Computed values

## aluminum arsenide (AlAs), (110) surface, film 4.1 angstroms in thickness
MACE-MPA-0 (machine-learned potential) results
surface formation energy: 0.63 J/m2

## Ti2CoAl3 (P4mm), (110) surface, 8.2 Å film
r²SCAN results
vacuum work function: 4.19 eV

## Ge3H, isolated sheet
PBE results
remark: doubtful: the gap is so narrow that the bands may be crossed or inverted
calculated VBM–CBM gap: 0.10 eV

## FeSi-type ruthenium monosilicide (001) (#198), film 9.5 angstroms in thickness
HSE06 results
vacuum work function: 4.82 eV

## trigonal In2GaAs3 (11-20) (#156), film 4.2 angstroms in thickness
LDA results
CBM depth below vacuum: 3.75 eV

## spinel MgIn2O4 (Fd-3m)
PBE results
ΔEf: -1.89 eV/atom

## germanium monosulfide (GeS), isolated sheet
HSE06 results
valence band maximum below the vacuum level: 4.81 eV

## monoclinic Hf3ZrNb2C3N3 (#6)
PBEsol results
ΔEf: -1.39 eV/atom

## orthorhombic MgHf2Zr (#25), neutral missing Hf atom (VHf) (site 3 of 4), periodic cell with 24 atoms
PBEsol results
density of states N(E) averaged over approximately EF ± 0.4 eV: 1.096 states/eV per atom

## rhombohedral MgB2TiO6 (#148), Al replacing Ti (AlTi), 1 out of 4
MACE-MPA-0 (machine-learned potential) results
substitutional energy: 1.22 eV

## In (Im-3m), (001) surface, 7.4 Å film
r2SCAN+D4 results
remark: doubtful: the k-mesh, or the interpolation on it, may be too coarse
density of states N(E) averaged over approximately EF ± 0.2 eV: 0.345 states/eV per atom

## hexagonal MoTaSe2S2 (#187), Sb replacing Ta (SbTa), 25% Sb-doped
r2SCAN+rVV10 results
remark: doubtful: the average over energy may be far from the value at the Fermi level itself, and can even change the other way
density of states N(E) averaged over approximately EF ± 0.4 eV: 0.261 states/eV per atom

## monoclinic ZrTiSi2O8 (#6), N replacing O (NO) (site 5 of 6), 12.5% N-doped
r²SCAN results
net spin magnetic moment per cell: 1 Bohr magnetons
largest local spin magnetic moment μ_spin: 0.578 Bohr magnetons

## triclinic Sb2SSeTe (#2), Br replacing S (BrS), 1 out of 6
PBEsol results
substitutional energy: -0.11 eV

## alpha-tin(II) selenide (#62), isolated sheet, 3 monolayers
r²SCAN results
CBM depth below vacuum: 3.55 eV
measured: SnSe (orthorhombic (GeS-type, Pnma)): electron affinity = 4.03 eV ((100) face, photoemission plus optical absorption)

## Ti2HfCN2 (I4/mmm), neutral N interstitial, 30-atom cell
SCAN results
density of states N(E) averaged over approximately EF ± 0.4 eV: 0.289 states/eV per atom